First-principles data

PET-MAD-S 1.6 (machine-learned potential) predicts that Al5CuIr4 (space group P4/mmm) has a lowest ω_opt(Γ) (< 0 if imaginary) of 61.74 1/cm.

HSE06 predicts that a neutral Mg vacancy defect (site 1 of 2) in SnMgSb (space group P1) (24-atom host supercell, chemical potentials taken from the elemental phases) (remark: doubtful: it includes the strain energy of another functional's geometry) has a ΔE_f of 2.27 eV.

r²SCAN+D4 predicts that a neutral O vacancy defect (next to 4 Ca and 2 Sr) in CaSrO2 (space group P4/mmm) (32-atom host supercell, chemical potentials taken from the elemental phases) has a ΔE_f of 7.00 eV.

HSE06 gives the (010) surface of TaW2B4 (space group Immm) (8.0 Å film) an electronic DOS in a window of about ±0.2 eV centered on the Fermi energy of 0.308 states/eV per atom.

r2SCAN gives InIr4Se8(001) (space group F-43m) (slab thickness = 5.3 Å) a surface energy of 0.51 J m-2.

r2SCAN gives dititanium carbide(100) (space group Pnma) (slab thickness = 9.9 Å) an electronic DOS in a window of about ±0.2 eV centered on the Fermi energy of 0.857 states/eV per atom.

BEEF-vdW gives Ga6Y6Se2S (space group C2/m) (remark: doubtful: it includes the strain energy of another functional's geometry) an E_f of -1.16 eV atom⁻¹.

PET-MAD-S 1.6+D3(BJ) (machine-learned potential) predicts that Bi2Li3Na2Cs (space group P3m1) has a bulk modulus B of 14 GPa.

r2SCAN predicts that In substituting for Zn in Mg3Y3AgCuZn (space group P3) (1 in 6) has an electronic DOS in a window of about ±0.4 eV centered on the Fermi energy of 0.766 states/eV per atom.

r2SCAN gives the (100) surface of Nb3Ni5Sb5 (space group C2) (4.6 Å film) a computed VBM–CBM gap of 0.00 eV.

mBEEF gives Zn3HgSTe3 (space group Amm2) (remark: doubtful: it includes the strain energy of another functional's geometry) an E_f of -0.47 eV atom⁻¹.

HSE06 gives ZnCd3S4 (space group Cc) a computed widest DOS gap near the Fermi level E_F of 2.277 eV and a computed E_gap (HOMO-LUMO) of 2.277 eV.

HSE06 predicts that Ga3PAs2(110) (space group C222_1) (slab thickness = 10.6 Å) has a computed min. direct gap of 1.663 eV.

PBEsol predicts that Sc4PAsBi2 (space group P2/m) has an electronic DOS in a window of about ±0.4 eV centered on the Fermi energy of 0.397 states/eV per atom.

r2SCAN gives SnCaP2O8 (space group C2/m) a volume of 12.6 Å³/atom.

r2SCAN predicts that TaYN2O(100) (space group Pnma) (slab thickness = 11.4 Å) has a computed min. direct gap of 2.461 eV. When bulk TaYN2O (alloy, Pnma) is measured, the band gap is 2.1 eV (diffuse reflectance).

HSE06 predicts that Co substituting for Si (site 2 of 7) in Ge7Si7C2 (space group P1) (1 in 14) (remark: doubtful: it includes the strain energy of another functional's geometry) has an energy of substitution of 1.14 eV.

rVV10 gives an In atom occupying a Si lattice site in Ni7Si (space group Fm-3m) (1 out of 4) an energy of substitution of 1.55 eV.

PBEsol predicts that the (110) surface of Ca3MgIn4 (space group P4/mmm) (10.5 Å film) (remark: doubtful: the cells may differ in a second way, such as a distortion that only some of them made, so their differences needn't come from the stated change) has an E_vac − E_F of 3.24 eV.

r2SCAN gives W substituting for Cd in CdO (space group Fm-3m) (1 in 16) an energy of substitution of 1.07 eV.

PBEsol predicts that Al12Cr (space group Im-3) has a Poisson's ratio (Voigt–Reuss–Hill average) of 0.239, an aggregate compressional wave velocity V_P of 7.604 km s⁻¹, a transverse sound velocity v_t of the polycrystalline aggregate of 4.455 km s⁻¹ and a Debye temperature (elastic) of 584.1 K.

r²SCAN+SOC gives IrRuZrSc(110) (space group F-43m) (slab thickness = 11.4 Å) an E_vac − E_F of 4.17 eV.

r2SCAN predicts that AlCsSe2 (space group Ama2) has a cell parameter a of 6.124 angstrom, a b lattice parameter of 13.13 angstrom and a c lattice constant of 7.720 angstrom.

HISS+SOC predicts that HgCd2O3(11-20) (space group R-3m) (slab thickness = 5.1 Å) has a computed VBM–CBM gap of 2.60 eV.

PBEsol gives CoMnTiGe(110) (space group F-43m) (slab thickness = 8.1 Å) a total magnetic moment per atom of 0.34 Bohr magnetons per atom.

r2SCAN gives a neutral Cu vacancy defect (12-fold site) in Ga2Cu3Y (space group P6_3/mmc) (periodic cell with 36 atoms) an average displacement of first-nearest-neighbor atoms away from the defect site of -0.011 angstrom and a max. displacement of host atoms of 0.070 angstrom.

LDA predicts that Y2Co2In (space group P4/mbm) has an electronic DOS in a window of about ±0.4 eV centered on the Fermi energy of 1.000 states/eV per atom and a DOS spin polarization near E_F of -9.39 %.

r2SCAN predicts that Rh3NiZn4 (space group P4/mmm) has an electronic DOS in a window of about ±0.4 eV centered on the Fermi energy of 0.546 states/eV per atom.

PBEsol predicts that Ge9C(100) (space group Imm2) (slab thickness = 5.8 Å) has an E_vac − E_F of 4.68 eV.

LDA gives a Ta atom occupying a Zr lattice site in FeB-type zirconium monogermanide (1 out of 16) (remark: doubtful: the average over energy may be far from the value at the Fermi level itself, and can even change the other way) an electronic DOS in a window of about ±0.4 eV centered on the Fermi energy of 0.340 states/eV per atom.

PBEsol predicts that Zn2CdMgTe4 (space group P3m1) has an elastic stiffness c13 of 27.61 GPa, an elastic stiffness c33 of 82.71 GPa, an elastic stiffness c44 of 12.45 GPa, a Poisson's ratio (Voigt–Reuss–Hill average) of 0.334, an aggregate compressional wave velocity V_P of 3.505 km s⁻¹ and a transverse sound velocity v_t of the polycrystalline aggregate of 1.749 km s⁻¹.

HSE06+D3(BJ) gives AlBN2 (space group Imm2) a computed widest DOS gap near the Fermi level E_F of 3.642 eV and a computed E_gap (HOMO-LUMO) of 3.642 eV.